Simulation summary

We ran r2SCAN meta-GGA on CuAl₃P₂Te₂ in P4̄m2 and found that its conduction-band effective mass is 0.40 m0.

When Sr4ZnCdSi4O2S12 in P-4 (+3% uniaxial strain along [100], other dimensions held) is calculated with DFT (PBEsol), the conduction-band effective mass is 0.34 m0.

We ran HSE06+D3(BJ) on AsFCl2 in Cm (at 1 GPa) and found that its conduction-band effective mass is 0.81 m0.

We ran TASK on Cu₂HPSe₄ in P1 and found that its conduction-band effective mass is 0.42 m0.

When LiICl₂ in P6₃/mmc is calculated with HSE06 hybrid DFT, the conduction-band effective mass is 0.53 m0.

We ran DFT-LDA on HgZn₃SSe₃ in Cm and found that its conduction-band effective mass is 0.07 m0.

We ran r2SCAN+D3(BJ) on C₁₆H₆S₆ in C2/c (at 0.5 GPa) and found that its conduction-band effective mass is 2.74 m0.

We ran DFT (PBEsol) on Cu2B2S3Se in P1 and found that its conduction-band effective mass is 0.43 m0.

We ran r2SCAN+rVV10 on C₅OsSe₅ in C2/c and found that its conduction-band effective mass is 1.85 m0.

We ran TASK on SnS₂ (stannic sulfide) in R3̄m (at 1 GPa) and found that its conduction-band effective mass is 0.49 m0.

We ran HSE06 hybrid DFT on Mg₂Zn₄Se₄TeS in Cm and found that its conduction-band effective mass is 0.17 m0.

When Pb3O4 in Pbam (+1% uniaxial strain along [100]) is calculated with r2SCAN+rVV10, the conduction-band effective mass is 0.53 m0.

When CH₄N₂Se in P4̄2₁m (+3% biaxial strain in the (001) plane, other dimensions held) is calculated with HSE06+D3 (remark: doubtful), the conduction-band effective mass is 1.86 m0.

We ran r2SCAN meta-GGA on Ca₄Ti₃O₁₀ in I4/mmm (at 10 GPa) and found that its conduction-band effective mass is 0.61 m0.

We ran HSE06 hybrid DFT on Rb2GeBr2I2 in I4/mmm and found that its conduction-band effective mass is 0.21 m0.

We ran TASK on C₂H₈N₂ in P2₁/c (at 2 GPa) and found that its conduction-band effective mass is 0.61 m0.

When zinc-blende magnesium selenide in F4̄3m (+2.25% shear strain between [001] and [110]) is calculated with WC, the conduction-band effective mass is 0.18 m0.

We ran rVV10 on C₂H₅N₃O₃ in Cc (at 4 GPa) (remark: doubtful) and found that its conduction-band effective mass is 2.31 m0.

When CsNaBr₂ in P4/nmm (-1.5% biaxial strain in the (001) plane) is calculated with optB88-vdW, the conduction-band effective mass is 0.35 m0.

When C₃I₃N₃ in R3̄c (at 3 GPa) is calculated with rVV10, the conduction-band effective mass is 0.85 m0.

We ran vdW-DF3-opt1 on Pb₃S₂Se in P6₃/mmc and found that its conduction-band effective mass is 0.27 m0.

We ran HSE06 hybrid DFT on MgHgS₂ in P3m1 and found that its conduction-band effective mass is 0.16 m0.

When Bi₂S₃ (bismuth trisulfide) in Pccn (+2.4% biaxial strain in the (001) plane) is calculated with revTPSS, the conduction-band effective mass is 0.35 m0. Experimentally, Bi2S3 (Pnma) has an electron mass of 0.76 m_e (polycrystal, 3.4e+19 carriers per cm³, 295 K).

We ran HSE06+D3 on CTe2 in P42/mnm (remark: doubtful) and found that its conduction-band effective mass is 0.74 m0.

When LuNbO₄ (lutetium orthoniobate) in I4₁/a (on the lattice of LuBiO4) is calculated with r2SCAN+D3(BJ), the conduction-band effective mass is 2.19 m0.

When AlN (aluminium nitride) in Fm3̄m (-3% uniaxial strain along [110]) is calculated with DFT (PBEsol) (remark: doubtful), the conduction-band effective mass is 0.37 m0.

When ScSiSe₃ in R3̄ is calculated with rev-vdW-DF2, the conduction-band effective mass is 0.95 m0.

When β-tin(II) selenide in Cmcm (+1.5% biaxial strain in the (001) plane) is calculated with r2SCAN+rVV10 (remark: doubtful: the gap is so narrow that the bands may be inverted), the conduction-band effective mass is 0.20 m0.

When Pb₂SnMgTe₄ in C2/m is calculated with DFT (PBEsol), the conduction-band effective mass is 0.19 m0.

We ran r2SCAN+D3(BJ) on NO₂ (nitrogen(IV) oxide) in P1̄ (at 3 GPa) (remark: doubtful) and found that its conduction-band effective mass is 2.51 m0.

We ran r2SCAN meta-GGA on Ga₂Al₃AsSb₄ in Cm (+2% uniaxial strain along [010]) (remark: doubtful) and found that its conduction-band effective mass is 0.09 m0.

We ran r2SCAN meta-GGA on vacancy-ordered double perovskite cesium hexaiodoplatinate(IV) (+1.5% biaxial strain in the (111) plane) and found that its conduction-band effective mass is 0.43 m0.